Computed values

La2Ag4PbGa in R-3m, rhombohedral
functional: PBE
formation energy from the elements: -0.31 eV/atom

Ti3SiO8 in C2/m, +1% biaxial strain in the (001) plane
functional: PBEsol
E_strained − E_unstrained: 2.024 meV atom⁻¹
mean biaxial stress (tension positive): 3.579 GPa

wurtzite MgO in P63mc, +2% biaxial strain in the (10-10) plane
functional: GW (G₀W₀@PBE)
calculated E_g^dir: 5.458 eV
measured: unstrained MgO (Fm-3m): band gap = 7.8 eV

antiperovskite Mn3GaC, spins ferromagnetic
functional: PBEsol
unit-cell edge length a: 3.762 angstrom
mass per unit volume: 7.688 g/cm^3
⟨d_NN⟩: 2.037 angstrom
measured: Mn3GaC (cubic perovskite, Pm-3m): a = 3.898 Å (X-ray diffraction)

ScGaO3 in P63/mmc, hexagonal
functional: PBEsol
electron effective mass: 0.37 m_0

In6Se5S, atomically thin sheet, -2% uniaxial strain along a shortest lattice vector
functional: r2SCAN
calculated E_g: 2.10 eV

TiCoCuAl in Pmmm, orthorhombic
functional: revPBE
minimum optical phonon frequency ω_min at the Γ point (imaginary modes negative): 93.18 cm^-1

Sr3SiSe in P3m1
functional: PBE
remark: doubtful
direction-averaged hole mass m_h (harmonic mean): 0.553 m_0

CuSeO4 in Cmcm, +0.75% uniaxial strain along [100]
functional: SevenNet-0 (machine-learned potential)
atomic volume: 12.7 Å3/atom

ordered In0.5Ga0.5P0.75As0.25 in Pmm2, orthorhombic
functional: LDA
direction-averaged hole mass m_h (harmonic mean): 0.107 m_0

HfTiVN3 in I4mm, tetragonal, +1.2% biaxial strain in the (001) plane
functional: PBEsol
unit-cell edge length a: 3.068 angstrom
unit cell dimension c: 12.85 angstrom
mass per unit volume: 8.767 g/cm^3
⟨d_NN⟩: 2.052 angstrom
minimum first-shell coordination distance d_min of Ti: 1.987 angstrom
longest center-to-vertex distance in the Ti coordination polyhedron: 2.275 angstrom

W3VS8 in Pmm2, +0.8% uniaxial strain along [100]
functional: PBE+D3(BJ)
unit-cell edge length a: 3.177 angstrom
b: 11.91 angstrom
unit cell dimension c: 5.455 angstrom
mass per unit volume: 6.913 g/cm^3
⟨d_NN⟩: 2.381 angstrom
minimum first-shell coordination distance d_min of V: 2.347 angstrom

SnCdGe2N4 in Cm, monoclinic
functional: PBEsol
atomic volume: 13.5 Å3/atom

tetragonal PbTiO3 in P4mm
functional: HSE06
calculated E_g: 2.93 eV

RbGaO2 in Fd-3m, cubic, -2% biaxial strain in the (001) plane
functional: LDA
electron effective mass: 0.31 m_0

2H-tungsten diselenide, at 6 GPa
functional: optB86b-vdW
remark: without LO-TO splitting
highest-frequency Γ mode without LO–TO splitting: 313 cm^-1
measured: WSe2 (P63/mmc) at ambient pressure: highest zone-centre phonon = 310 cm⁻¹ (resonant Raman scattering)

rutile SnO2 in P42/mnm, +0.8% biaxial strain in the (001) plane
functional: LDA
calculated E_g: 0.79 eV
measured: SnO2 (P42/mnm): band gap = 3.6 eV (n-type)

Y9Co2As4 in P4/mbm
functional: PBE
largest local spin magnetic moment μ_spin: 0.000 Bohr magnetons

D023 titanium trialuminide in I4/mmm, tetragonal
functional: EAM (force field)
VRH shear modulus G: 22.16 GPa
Hill-averaged Young's modulus: 57.90 GPa
C11: 71.04 GPa
C12: 40.57 GPa
C13: 39.18 GPa
C33: 69.26 GPa
measured: TiAl3 (tI8, I4/mmm): shear modulus = 93 GPa (polycrystal, average of single-crystal constants), Young's modulus = 215.7 GPa (polycrystal, average of single-crystal constants)

diopside (CaMgSi2O6) in C2/c, -1% biaxial strain in the (001) plane
functional: PBEsol
E_strained − E_unstrained: 1.880 meV atom⁻¹
mean biaxial stress (tension positive): -2.420 GPa

chromium nitride in I4/mmm, tetragonal, -2.4% biaxial strain in the (001) plane
functional: PBEsol
net spin moment: 0.00 μB per atom

ordered Sn0.5Si0.5O2 in Pc, monoclinic, -1% biaxial strain in the (001) plane
functional: r2SCAN
unit-cell edge length a: 5.460 angstrom
b: 7.933 angstrom
unit cell dimension c: 4.271 angstrom
mass per unit volume: 3.785 g/cm^3
⟨d_NN⟩: 1.730 angstrom
minimum first-shell coordination distance d_min of Sn: 1.918 angstrom

ordered PbZr0.5Ti0.5O3 in Pmm2, orthorhombic
functional: PBEsol0
calculated E_g^dir: 4.389 eV

CdHg2SeTe2 in P3m1, trigonal, +3.6% shear strain between [1-100] and [11-20]
functional: Stillinger-Weber (force field)
minimum optical phonon frequency ω_min at the Γ point (imaginary modes negative): 33.94 cm^-1

α-gallium nitride
functional: GW (G₀W₀@PBE)
calculated E_g^dir: 2.928 eV
measured: band gap = 3.4 eV (2H)

greenockite (cadmium sulfide), +2% biaxial strain in the (0001) plane
functional: HSE06@PBE
calculated E_g^dir: 1.913 eV
measured: unstrained CdS (P63mc): band gap = 2.4 eV (bulk)

germanium dioxide in P43212, tetragonal
functional: PBEsol
minimum optical phonon frequency ω_min at the Γ point (imaginary modes negative): 71.32 cm^-1
one-third of the trace of the high-frequency dielectric tensor: 2.959
measured: GeO2 (P42/mnm): electronic permittivity = 4.1 (in the basal plane)

ordered InGa0.5Al0.5O3 in R3, rhombohedral, -2.25% uniaxial strain along [1-100]
functional: MACE-MPA-0 (machine-learned potential)
E_strained − E_unstrained: 4.280 meV atom⁻¹
uniaxial stress σ (positive in tension): -5.570 GPa

orthorhombic Ag8SnSe6, +3% biaxial strain in the (001) plane
functional: PBE
atomic volume: 24.5 Å3/atom
measured: unstrained Ag8SnSe6 (Pmn21): volume = 22.80 Å³/atom (diffraction)

HfTa2NbC4 in Pmm2, orthorhombic
functional: PET-OMAD-S (machine-learned potential)
formation energy from the elements: -0.78 eV/atom

CaB6 in Pm-3m
functional: r2SCAN
atomic volume: 10.1 Å3/atom
measured: volume = 10.21 Å³/atom (diffraction)

cubic Ba2BiTaO6, +1% uniaxial strain along [111]
functional: PBEsol
calculated E_g: 2.44 eV
measured: Ba2BiTaO6 (R-3): band gap = 3.2 eV (film, 40 nm, optical absorption)